## orthorhombic PbCd2S3 (space group Imm2, #44)
HSE results
calculated energy gap: 2.53 eV

## filled beta-cristobalite-type CsTaN2 (space group Fd-3m)
GGA-PBEsol results
calculated energy gap: 2.15 eV
measured: band gap = 2.2 eV (powder, diffuse reflectance)

## orthorhombic Zr3Co4Ge4 (space group Immm, #71), -0.8% isotropic strain within the (001) plane
HSE results
calculated energy gap: 0.00 eV

## monoclinic BeP (space group C2/m, #12)
r²SCAN results
average volume per atom: 14.9 A^3/atom

## monoclinic ScInN2 (space group C2/m, #12), uniaxial strain ε = +1.2% along [001]
GGA-PBEsol results
calculated minimum direct band gap: 1.482 eV

## tetragonal La2ZnO2 (space group I4/mmm, #139)
r²SCAN results
formation enthalpy: -2.49 eV per atom

## MgBi2O6 (space group P42/mnm), +1% uniaxial strain along [001]
PET-OMat-S+D3(BJ) (machine-learned potential) results
elastic strain energy: 0.791 meV/atom
uniaxial normal stress (compression negative): 1.932 GPa

## orthorhombic Ba2MgInZn2Ga4 (space group C222, #21)
r²SCAN results
crystallographic density Dx: 5.768 g/cm3
average nearest-neighbour interatomic distance: 2.838 Å
unit-cell parameter a: 6.471 Å
b lattice parameter: 11.30 Å
c: 6.485 Å
mean separation ⟨d⟩ between magnesium and its 4 closest neighbors: 2.742 Å